Simulation summary

Within DFT (LDA), wurtzite carborundum is found to have a mean electron mass of 0.36 m_e. In the lab, SiC (phase not stated) shows an electron mass of 0.6 m_e (mean value). Within DFT-PBE, Ni3Cu3Sn2 (space group Pmm2) (-1% biaxial strain in the (001) plane) is found to have a density of states within about 0.2 eV of the Fermi level of 0.548 states/eV per atom and an energy relative to the unstrained cell of 1.548 meV/atom. Within SCAN, cerium metal (Ce) (space group Im3̄m, No. 229) is found to have a density of states within about 0.4 eV of the Fermi level of 3.427 states/eV per atom. Within MACE-MPA-0 (machine-learned potential), CaPbTi2O6 (space group P4/mmm) (at 2 GPa) is found to have a volume of 12 Å³/atom. BaCa2F6 (space group P-3m1) was studied in PET-MAD-S 1.6 (machine-learned potential), where its lowest optical phonon at the zone centre (negative if imaginary) equals 78.02 cm⁻¹. HfTaNb₂C₄ (space group Cmmm, No. 65) (under an applied pressure of 4.5 GPa) was studied in DFT-PBE, where its volume equals 11 Å³/atom. Within PET-OMat-S (machine-learned potential), Ti6SeS5 (space group P-6m2) is found to have an energy of formation of -1.4 eV/atom. MoSnTe₄ (space group P6̄m2, No. 187) was studied in rev-vdW-DF2, where its density of states within about 0.2 eV of the Fermi level equals 0.397 states/eV per atom. Within PET-MAD-S 1.6 (machine-learned potential), an ultrathin sheet of Pb₂SSe (in-plane εxx = εyy = +0.5%) is found to have an energy relative to the unstrained cell of 0.479 meV/atom and a mean in-plane stress, positive in tension of 0.327 N/m. PdAg₄Cd₂Zn (space group R3̄m, No. 166) was studied in BLYP, where its density of states within about 0.2 eV of the Fermi level equals 0.298 states/eV per atom. Sc₃AlN₄ (space group Pm, No. 6) (in the In₃AlN₄ lattice) was studied in optB86b-vdW, where its hole mass (harmonic mean over directions) equals 2.466 m_e. Within DFT-r2SCAN, RuGe₂ (space group Cmce, No. 64) (biaxial ε∥ = +2%, (001) plane) is found to have a volume of 16 Å³/atom. SnGe₃ (space group R3m, No. 160) (biaxial ε∥ = -0.5%, (0001) plane) was studied in DFT-PBEsol (remark: doubtful: the k-mesh, or the interpolation on it, may be too coarse), where its density of states within about 0.2 eV of the Fermi level equals 0.067 states/eV per atom. Within WC, CaF2-type cobalt disilicide is found to have a volume of 13 Å³/atom. Experiment gives it a volume of 12.87 Å³/atom (diffraction). Within PET-OMat-S (machine-learned potential), SnPtS₂Se₂ (space group P3m1, No. 156) (remark: doubtful: it includes the strain energy of another functional's geometry) is found to have an energy of formation of -0.4 eV/atom. Sn₂BiTaO₆ (space group Pmm2, No. 25) was studied in DFT-r2SCAN (remark: doubtful: it includes the strain energy of another functional's geometry), where its energy of formation equals -1.8 eV/atom.